Computed values

When Sb substituting for Te in PbCdSeTe (R3m) (under +3% of biaxial strain in the (0001) plane (on the ordered crystal's own axes), 1 in 7) is calculated with DFT (PBEsol), the lattice constant a is 4.401 Å, the lattice constant c is 20.04 Å, the mean distance from the doped site to its 6 nearest neighbours is 3.063 Å and the change in volume per atom is -0.700 %.

We ran DFT (PBE) on a (110)-oriented surface of NbTiSi$_{4}$ (#22) (8.3 Å thick film) and found that its mean distance to the nearest neighbour is 2.513 Å, its distance between the film's outermost nuclei is 7.739 Å and its shortest distance between two atoms is 2.452 Å.

We ran DFT-LDA on neutral interstitial Pd in PdTa$_{2}$S$_{6}$ (#12) (27-atom host supercell) and found that its density of states within about 0.4 eV of the Fermi level is 0.231 states/eV per atom.

We ran PBEsol+D3(BJ) on a (11$\bar{2}$0)-oriented surface of zinc silicon nitride (ZnSiN$_{2}$) (#156) (7.6 Å thick film) and found that its electron affinity is 4.16 eV.

We ran DFT (PBE) on a two-dimensional crystal of ReMoS$_{4}$ (#59) (1 monolayer) and found that its density of states within about 0.2 eV of the Fermi level is 0.510 states/eV per atom.

Experimentally, bulk Si3N4 (cubic spinel, Fd-3m) has a band gap of 4.8 eV (powder, soft X-ray absorption and emission spectroscopy). When a (0001)-oriented surface of β-silicon nitride (#176) (7.3 Å thick film) is calculated with HSEsol, the theoretical smallest direct gap is 3.184 eV.

When Ga$_{2}$In$_{2}$SSe$_{3}$ (#8) is calculated with PET-OMat-S+D3(BJ) (machine-learned potential), the shear modulus (Hill average) is 16.80 GPa, the Young's modulus (Hill average) is 42.34 GPa and the Poisson's ratio (Hill average) is 0.260.

When ZrHfC (#31) is calculated with DFT-LDA, the theoretical band gap is 0.00 eV.

We ran DFT (PBEsol) on a (10$\bar{1}$0)-oriented surface of α-gallium fluoride (5.7 Å thick film) and found that its mean distance to the nearest neighbour is 1.827 Å, its distance between the film's outermost nuclei is 6.429 Å and its shortest distance between two atoms is 1.764 Å.

When the neutral Te vacancy (site 4 of 4) in ordered W$_{0.25}$Mo$_{0.75}$Te$_{2}$ (#44) (24-atom host supercell) is calculated with r2SCAN+rVV10, the mean outward shift of the defect site's first shell of neighbours is -0.101 Å and the largest shift of a host atom is 0.125 Å.

We ran DFT (PBE) on a (0001)-oriented surface of phenacite-type germanium nitride (7.8 Å thick film) and found that its surface energy is 1.93 J/m2.

When WAg$_{4}$O$_{4}$ (#139) is calculated with WC (remark: doubtful: it includes the strain energy of another functional's geometry), the energy of formation is -0.65 eV/atom.

When As substituting for Sb (4-fold site) in molybdenum antimonide (Mo$_{3}$Sb$_{7}$) (#229) (3.57% As substitution) is calculated with DFT (PBE), the lattice constant a is 9.636 Å, the mean distance from the doped site to its 4 nearest neighbours is 2.768 Å and the change in volume per atom is -0.688 %.

When Bi$_{3}$AlGa$_{2}$ (#119) is calculated with MACE-MPA-0 (machine-learned potential) (remark: without LO-TO splitting), the top optical phonon is 252 cm-1.

In experiments on Co5Gd (P6/mmm), the net moment is 0.29 μB/atom (at 4 K, by SQUID magnetometry, on a single crystal). When CaCu5-type Co$_{5}$Gd is calculated with DFT (PBEsol), the net moment is 2.30 μB/atom.

In experiments on Si0.5Ge0.5 (alloy, amorphous), the optical gap is 1.43 eV (film, hydrogenated a-Si,Ge:H, about 50 at.% Ge, magnetron sputtered, Tauc plot). We ran GFN1-xTB (tight binding) on Bi substituting for Ge (next to 1 Ge and 3 Si) in ordered Si$_{0.5}$Ge$_{0.5}$ (#8) (on 1 of 18 sublattice sites) and found that its theoretical widest gap near the Fermi level is 0.298 eV and its theoretical gap between filled and empty levels is 0.000 eV.